Simulation summary

* KMn4NCl6 [Pma2]: DFT-HSE06 net spin moment 0.00 μB per atom
* orthorhombic AcInMg2Se5 [Cmc21]: r2SCAN+rVV10 net spin moment 0.00 μB per atom
* tetragonal ClO4Rb [P42/nmc]: DFT-r2SCAN net spin moment 0.00 μB per atom
* trigonal LiPPd [P-3m1]: DFT-r2SCAN net spin moment 0.00 μB per atom
* TiCu2P2 [P-3m1]: DFT-r2SCAN net spin moment 0.00 μB per atom
* monoclinic GeP [C2/m]: DFT-r2SCAN net spin moment 0.00 μB per atom
* tetragonal Ge3LaRu [I4mm]: DFT-r2SCAN net spin moment 0.00 μB per atom
* Sr2ZrGeO6 [I4/m]: DFT-r2SCAN net spin moment 0.00 μB per atom
* tetragonal Ba2CoF6 [I4/mmm]: DFT-r2SCAN net spin moment 0.00 μB per atom
* monoclinic Ca3CoO6Rh [C2/c]: r2SCAN+U (remark: the magnetic order is undecided) net spin moment 0.00 μB per atom; vs observed: Ca3CoO6Rh (R-3c): saturation moment per atom 0.3636 μB (in a saturating field, field-induced saturation magnetisation)
* BaCo2Al9 [P6/mmm]: DFT-r2SCAN net spin moment 0.00 μB per atom
* monoclinic I7Ta3 [C2/m]: r2SCAN+rVV10 net spin moment 0.00 μB per atom